DFT results

| Compound | Space group | System | Functional | Remark | E_f [eV per atom] | observed |
|---|---|---|---|---|---|---|
| cubic SrZrO3 | - | - | DFT-PBEsol | - | -3.3 | SrZrO3 (Pnma): formation enthalpy -422.6 kcal/mol (298 K) |
| CoNiSi2 | No. 25 | - | DFT-PBE | doubtful: it includes the strain energy of another functional's geometry | -0.5 | - |
| GaAl2Sb3 | No. 164 | - | DFT-PBE | - | 0.0 | - |
| Ga5PSb4 | No. 160 | - | PBE+D3(BJ) | doubtful: it includes the strain energy of another functional's geometry | -0.1 | - |
| InGa5N6 | No. 146 | - | SevenNet-0 (machine-learned potential) | - | -0.4 | - |
| beta-Si3N4 | No. 176 | P63/m starting geometry | DFT (r2SCAN) | doubtful: it includes the strain energy of another functional's geometry | -1.3 | formation enthalpy -828 kJ/mol (powder, 298.15 K, fluorine combustion calorimetry) |
| Ag4AsBr | No. 166 | - | DFT-PBEsol | - | 0.1 | - |
| Ga3AlN3P | No. 156 | - | DFT-PBE | doubtful: it includes the strain energy of another functional's geometry | -0.3 | - |
| Sr3AsBi | No. 221 | - | DFT (r2SCAN) | - | -1.1 | - |
| GeAlAsSe | No. 123 | - | DFT-PBEsol | - | -0.3 | - |
| In2GaAs2Sb | No. 156 | - | SevenNet-l3i5 (machine-learned potential) | - | -0.2 | - |
| TiTaWCo9 | No. 156 | - | DFT (LDA) | doubtful: it includes the strain energy of another functional's geometry | -0.3 | - |
| W2NbSi6 | No. 12 | - | DFT-PBEsol | - | -0.4 | - |
| ScIn2GaN4 | No. 8 | - | DFT-PBE | - | -0.4 | - |
| γ-Ge3N4 | Fd-3m | - | RPBE | doubtful: it includes the strain energy of another functional's geometry | 0.2 | Ge3N4 (phase not stated): formation enthalpy -65.3 kJ/mol (298 K) |
| LaLuTi2O6 | No. 121 | - | DFT (r2SCAN) | - | -3.4 | - |
| LuInGa2O6 | No. 8 | - | WC | doubtful: it includes the strain energy of another functional's geometry | -2.2 | - |
| Ti4Si3Ge | No. 10 | - | rSCAN | doubtful: it includes the strain energy of another functional's geometry | -0.5 | - |
| Mn6IrPd | P-6m2 | - | DFT (r2SCAN) | doubtful: a missing or small moment may come from starting with too little spin, or none | 0.3 | - |
| Ga2SeS | - | two-dimensional crystal | DFT-PBEsol | - | -0.6 | - |
| AgCuGeTe3 | No. 8 | - | DFT-PBEsol | doubtful: it includes the strain energy of another functional's geometry | 0.0 | - |
| PbHfO3 | No. 140 | - | LAK | doubtful: it includes the strain energy of another functional's geometry | -2.9 | - |
| Hf2S3Se | No. 8 | - | PET-MAD-S 1.6 (machine-learned potential) | doubtful: it includes the strain energy of another functional's geometry | -1.5 | - |
| CsLiTeO4 | I-4 | - | DFT-PBE | - | -1.5 | - |
| MgGe2O5 | No. 2 | - | DFT-PBEsol | - | -2.1 | - |
| FePI | No. 31 | - | DFT-PBEsol | - | -0.2 | - |
| In3CuSn | No. 8 | - | DFT (LDA) | doubtful: it includes the strain energy of another functional's geometry | 0.1 | - |
| CoNiCu2 | No. 47 | - | DFT-PBEsol | - | 0.1 | - |
| ZrHfSi2O8 | No. 44 | - | DFT-PBEsol | - | -2.9 | - |
| ErNi4Ag | F-43m | - | MACE-MPA-0 (machine-learned potential) | - | -0.3 | - |
| In2Ge2O5 | No. 164 | - | DFT-PBE | doubtful: it includes the strain energy of another functional's geometry | -1.0 | - |
| SrHfH6 | No. 166 | - | AM05 | doubtful: it includes the strain energy of another functional's geometry | -0.3 | - |